Computed values

compound, symmetry, case, functional, result, experimental value
Pd5Cu2In2, P42/mnm, (201) surface, DFT (r2SCAN), workfunction 4.59 eV, -
Li2Te, P63/mmc, -, r2SCAN+D4, volumetric mass density 3.42 g/cc; energy above the convex hull of competing phases 111 meV atom⁻¹, "Li2Te (fluorite, Fm-3m): density = 3.39 g/cm³ (X-ray)"
3R-molybdenum ditelluride, R3m, -, vdW-DF-cx, calculated min. direct gap 1.16 eV, "MoTe2 (P63/mmc): smallest direct gap = 1.06 eV (roughly, as the A exciton's energy, at an unstated temperature, by spectroscopic ellipsometry, on exfoliated multilayer flakes)"
Ta2AlC MAX phase, P63/mmc, spin-orbit: if heavy, "the Boltzmann equation for a metal (on r2SCAN's electron-phonon coupling, with PBEsol's spin-orbit correction)", "resistivity due to phonon scattering at room temperature, calculated with the r2SCAN functional and any correction for spin-orbit interaction 16.13 μΩ cm; phonon-limited resistivity along the most conductive direction at room temperature 11.53 μΩ cm; electrical resistivity anisotropy ratio (max/min) 6.98; electron MFP at room temperature (r²SCAN, incl. SOC correction if any) 9.3 nm; Drude momentum relaxation time of electrons at room temperature in r2SCAN, with any spin-orbit coupling correction included 12.9 fs; line resistivity at 8 nm linewidth and 300 K (square cross-section, r2SCAN with any spin-orbit coupling correction) 19.5 μΩ cm", -
Al3 F12 Li1 N2 O2, R-3m, -, the Bethe-Salpeter equation for an X-ray absorption spectrum (on r2SCAN's bands), Bethe–Salpeter O 1s photoabsorption cross section at the lowest-energy peak 9.47 Mb, -
Ca1 N5 O1 Ta3, P1, -, hybrid DFT (HSE06), volume 12.1 Å³ per atom, -
Fe1 Se4 Zn3, Pmm2, -, DFT (r2SCAN), volume 22.8 Å³ per atom, -
Al2 Ni1 Pd2 Zn1, Pmc2_1, -, DFT (r2SCAN), volume 13.3 Å³ per atom, -